Simulation summary

formula; space group; system; experiment; functional; remark; result
B2FeNi (010); Pmn2_1, No. 31; slab thickness = 15.3 Å; -; GGA-PBEsol; doubtful; DOS within ~0.2 eV of EF 0.527 states/eV per atom
CrGe2Te6W; R3, No. 146; 2D slab, number of layers: 2; -; DFT-LDA; doubtful; work function 4.8 eV
ScTaO4; I41md; W substituting for Ta, 1 in 6; -; GGA-PBEsol; doubtful; largest atomic spin magnetic moment 0.599 μB
NiRuSi4; P4/mmm, No. 123; -; -; GGA-PBE; -; lowest zone-center optical phonon frequency (negative if imaginary) 121.9 cm^-1
BIn2 (001); Pnnm, No. 58; slab thickness = 7.6 Å; -; PET-OMat-S (machine-learned potential); -; γ_surf 0.6 J m-2
LaCuOSe; P4/nmm; (100) surface, 8.1 Å film; -; GGA-PBEsol; -; ionisation energy 3.7 eV
Ir2Si3; P-3m1, No. 164; Ge_Si center (6-fold site), substitution level 1/18; -; GGA-PBE; -; "lattice constant a 4.070 Å; lattice parameter c 5.212 Å; mean dopant-site bond length (CN = 6) 2.575 Å; relative change in volume per atom 0.800 %"
Ag4BrCl3; Pm-3m, No. 221; -; -; GGA-PBE; -; volume 23 A^3/atom
AlIn3P2Sb2; Pmm2, No. 25; -; -; WC; doubtful: it includes the strain energy of another functional's geometry; alloy formation enthalpy from the Pmm2 parent compounds In3AlP4 and In3AlSb4 56.90 meV atom⁻¹
SSe3SnZr; Cm, No. 8; 2D slab, 1L; -; PBE+D3(BJ); -; CBM depth below vacuum 5.2 eV
orthorhombic PtSi; Pnma, No. 62; Sn_Si center, 6.25% Sn-doped; -; r²SCAN; -; DOS within ~0.4 eV of EF 0.231 states/eV per atom
rock-salt AlAs; -; -; AlAs (F-43m): volume = 22.67 Å³/atom (diffraction); GGA-PBEsol; -; volume 18 A^3/atom
HfO8Ti2Zr; Pm, No. 6; Ti_i (q = 0) center, 24-atom supercell, referenced to the pure elements; -; GGA-PBE; -; E_f 1.5 eV
Ge; Ia-3; neutral Ge vacancy, 32-atom cell, from the pure elements; Ge (Fd-3m): vacancy formation energy = 2 eV (from quenched-in acceptor attributed to vacancy, quenching); Tersoff (force field); -; E_f 1.9 eV
low cristobalite (O2Si); -; (001) slab, slab thickness = 6.8 Å; O2Si (amorphous): electron affinity = 0.9 eV (298 K); GGA-PBE; -; CBM depth below vacuum 4.1 eV
SiSn; P63mc; (10-10) surface, 3.7 Å film, hydrogen-capped; -; GGA-PBE; -; "distance between the slab's top and bottom atomic planes, not counting H 1.171 Å; shortest distance between non-H atoms 2.593 Å"
Hf2SSeTe2; P3m1; Zr substituting for Hf (site 2 of 4), 1 in 12; -; PBE+D3(BJ); -; "lattice constant a 3.760 Å; lattice parameter c 25.21 Å; mean dopant-site bond length (CN = 6) 2.870 Å; relative change in volume per atom 0.021 %"
HfO6Sr2Zr; Pmna, No. 53; -; -; GGA-PBEsol; -; "lattice constant a 5.781 Å; b-axis length 8.118 Å; lattice parameter c 5.799 Å"
half-Heusler NiSbSc; -; Sc_i (q = 0) center, 24-atom supercell, referenced to the pure elements; -; DFT-LDA; doubtful: it includes the strain energy of another functional's geometry; E_f 1.7 eV
rutile HfO2; P42/mnm; (001) surface, 9.6 Å film; HfO2 (phase not stated): electron affinity = 2.7 eV; DFT-LDA; -; CBM depth below vacuum 2.5 eV
BiI2S2Sb; Pmc2_1, No. 26; -; -; DFT-LDA; doubtful: it includes the strain energy of another functional's geometry; E_f -0.6 eV atom⁻¹
GaInSe2; Pm, No. 6; 2D slab, number of layers: 2; -; HSE06@PBE; -; CBM depth below vacuum 4.1 eV
GeSi2N4; Pm; neutral N vacancy (site 6 of 8), 28-atom cell; -; GGA-PBEsol; doubtful; "M_tot per cell 0.082 μB; largest atomic spin magnetic moment 0.023 μB"
CrB-type SrSi; Cmcm; (001) surface, 16.2 Å film; -; GGA-PBE; -; DOS within ~0.2 eV of EF 0.278 states/eV per atom
SSiZr (100); P4/nmm, No. 129; slab thickness = 12.4 Å; -; GGA-PBEsol; -; work function 4.6 eV
As2In5Sb3 (11-20); R3m, No. 160; slab thickness = 4.5 Å; -; r²SCAN; -; "avg. NN distance rNN 2.695 Å; slab thickness d between the centres of the outermost atoms 3.096 Å; shortest interatomic distance 2.592 Å"
In3Al2P3As2; Cm; (010) surface, 6.1 Å film; -; HSE06@PBE; -; ionisation energy 5.6 eV
Mn2Fe2Pt5Ni7; P2; -; -; GGA-PBE; doubtful: it includes the strain energy of another functional's geometry; E_f -0.2 eV atom⁻¹
GaAlAsSb; P3m1; (11-20) surface, 4.2 Å film; -; DFT-LDA; doubtful: it includes the strain energy of another functional's geometry; γ_surf 0.5 J m-2
O9Pb3Ti2Zr; P4mm, No. 99; Va_O (q = 0) center (site 6 of 6), supercell of 30 atoms; -; GGA-PBE; -; "avg. 1NN radial relaxation around the defect (+ outward, − inward) 0.086 Å; maximum atomic displacement in the host lattice 0.086 Å"
hexagonal CdTe (10-10); -; slab thickness = 8.1 Å; CdTe (zinc blende, F-43m): electron affinity = 4.3 eV; PBEsol+D3(BJ); -; CBM depth below vacuum 4.1 eV
SeTe2 (100); C2, No. 5; slab thickness = 7.2 Å; -; r²SCAN; doubtful: the k-points may have missed a band edge, or a crossing of bands; ionisation energy 5.0 eV